Computed values

| crystal | symmetry | method | remark | volume [Å³ per atom] | measured |
|---|---|---|---|---|---|
| Y2Mg3Ge2 | P-1 | PBEsol | - | 22.1 | - |
| Sc3FeRu2Si3 | Amm2 | PET-OMat-S (machine-learned potential) | - | 15.3 | - |
| ReWCr10 | P-1 | r2SCAN | - | 12.1 | - |
| wurtzite indium(III) arsenide | P63mc | HISS | - | 27.9 | InAs (F-43m): volume 27.79 Å³/atom (diffraction) |
| Ag4ZnCdGe2Se6Te2 | Pm | PET-OMAD-S (machine-learned potential) | - | 26.3 | - |
| NiAgAl2 | Fm-3m | PBEsol | - | 13.7 | - |
| PbGeAs4Te8 | Cm | r2SCAN+rVV10 | - | 29.5 | - |
| SnB2O3F2 | P31m | rVV10 | - | 10.6 | - |
| Sc2ZnN | Cmcm | MACE-MPA-0 (machine-learned potential) | - | 15.3 | - |
| Zr3Pt3ZnAl2 | Amm2 | r2SCAN | - | 17.6 | - |
| TiNb4C4 | I4/m | PBEsol | - | 12.0 | - |
| K2Hg2AsSb | P3m1 | PET-OMat-S (machine-learned potential) | - | 34.1 | - |
| Sc4RuAg3 | P4/mmm | r2SCAN+rVV10 | - | 18.7 | - |
| YRu2BP | Cmcm | PET-OMAD-S (machine-learned potential) | - | 14.6 | - |
| Pd2CoNiSn8 | I4/mmm | PBEsol | - | 20.8 | - |
| CoNiCu3 | Imm2 | r2SCAN | - | 11.2 | - |
| Cu2Pd3O8 | Imm2 | HSE06 | - | 11.3 | - |
| Hg6S5Se | Cm | PBEsol | - | 26.1 | - |
| Ca6Ir6Al2Ga | Immm | r2SCAN | - | 20.5 | - |
| SrCaPd6Ga | Cm | PET-OMAD-S (machine-learned potential) | - | 18.1 | - |
| Ac4O4BrCl3 | I4mm | r2SCAN | - | 22.1 | - |
| ordered RuGe0.2Si0.8 | P4/mmm | PET-OMAD-S (machine-learned potential) | - | 12.5 | - |
| Cu4Al3 | R3 | PBEsol | - | 12.7 | - |
| Mg2Pt4Pd2B | I4/mmm | r2SCAN | - | 14.6 | - |
| CuAuAg7 | P312 | PBEsol | - | 16.1 | - |
| ZrNbW2N4 | P-6m2 | MACE-MPA-0 (machine-learned potential) | doubtful: it relaxed to a cell whose proportions differ from the given one's by over 8% | 10.8 | - |
| WReTe4 | P-1 | rev-vdW-DF2 | - | 26.0 | - |
| ScAlSe2Te | Imm2 | HISS | - | 25.4 | - |
| Mg2Ir2Al | Immm | r2SCAN | - | 16.8 | - |
| PtCu3 | Fmmm | mBEEF | - | 12.3 | - |
| YScPd2 | Immm | HSE06 | - | 19.8 | - |
| TaFeGe | P-62m | r2SCAN | - | 13.9 | - |